DFT results

crystal; space group; theory; volume per atom [Å^3/atom]; measured
Pb2OF2; P42/nmc; r²SCAN+rVV10; 18.6; volume 19.02 Å³/atom (diffraction)